Compound	Space group	System	experiment	Theory	Result
Br3Cs3H3Lu	No. 160	at 1 GPa	-	HSE06@PBE	calculated smallest direct gap 4.975 eV
wurtzite aluminum nitride	-	-	formation enthalpy = -318.4 kJ/mol (wurtzite, 300 K)	GGA-PBE	energy of formation -1.41 eV per atom
manganese(II) sulfide	No. 36	-1.5% uniaxial strain along [100]	unstrained MnS (F-43m): volume = 21.95 Å³/atom (diffraction)	GGA-PBE	volume 20.6 Å³ per atom
CuN2Sb	No. 122	-	-	PET-MAD-S 1.6 (machine-learned potential)	energy of formation 0.50 eV per atom